Simulation summary

Formula & Space group & Case & Functional & Remark & Result & experiment \\
\hline
lead thiosilicate & Ama2 & - & TASK & - & hole mass (harmonic mean over directions) 1.035 m_e & - \\
Mg2HgZn3Se6 & P3m1 & - & PET-OMat-S (machine-learned potential) & - & elastic constant C44 17.02 GPa; Poisson's ratio (Hill average) 0.321; longitudinal speed of sound in a polycrystal 3.885 km/s; transverse speed of sound in a polycrystal 1.994 km/s; elastic Debye temperature 224.8 K & - \\
Cs2KMoF6 & Fm-3m & - & BEEF-vdW & - & volume 21.3 Å³/atom & - \\
kesterite Li2CuPS4 & - & - & PBEsol & doubtful & mean electron mass 1.23 m_e & - \\
LaInOTe2 & Aem2 & - & r²SCANh & - & calculated band gap 0.81 eV & - \\
SnGeC & P3m1 & - & PBEsol & - & density 5.970 g/cm³; mean distance to the nearest neighbour 2.149 Å; lattice constant a 3.685 Å; lattice constant c 19.24 Å; mean distance from the C site to its 4 nearest neighbours 2.149 Å & - \\
BeSiBiSb & Cc & - & PET-OMAD-S (machine-learned potential) & - & volume 25.4 Å³/atom & - \\
Cd5S3Te2 & C2 & - & PET-OMAD-S (machine-learned potential) & - & shear modulus (Hill average) 15.23 GPa; Young's modulus (Hill average) 41.55 GPa; highest zone-centre vibration of the computed cell 275.7 cm⁻¹; Poisson's ratio (Hill average) 0.364; longitudinal speed of sound in a polycrystal 3.631 km/s; transverse speed of sound in a polycrystal 1.681 km/s & - \\
gamma-magnesium orthosilicate & - & - & rigid-ion Morse (force field) & - & volume 9.7 Å³/atom & volume 9.36 Å³/atom (diffraction) \\
ScTl2InCl6 & R3 & +3% uniaxial strain along [1-100] & PBEsol & - & lattice constant c 18.23 Å; density 4.270 g/cm³; mean distance to the nearest neighbour 2.664 Å; shortest distance from Tl to its first shell of neighbours 3.126 Å; longest distance from Tl to its first shell of neighbours 3.328 Å; mean transverse strain -1.651 % & - \\
Au2Ni2AsP & P4mm & - & MS-PBEl & - & calculated band gap 0.00 eV & - \\
Mo2RuNi & I4/mmm & - & optPBE-vdW & - & volume 14.1 Å³/atom & - \\
In3AlSbP3 & Pmm2 & in the In3AlAsP3 lattice & r2SCAN & - & mean distance to the nearest neighbour 2.454 Å; mean distance from the Sb site to its 4 nearest neighbours 2.654 Å & - \\
Ru3Ni & Pmm2 & - & r2SCAN & - & lattice constant a 2.691 Å; lattice constant b 4.176 Å; lattice constant c 4.571 Å; density 11.70 g/cm³; mean distance to the nearest neighbour 2.577 Å & - \\
ZrScAg8 & P4/m & - & MS0 & - & volume 17.5 Å³/atom & - \\
NaMgSbO4 & I-4 & at 20 GPa & HSE06 & without LO-TO splitting & top optical phonon 795 cm-1 & - \\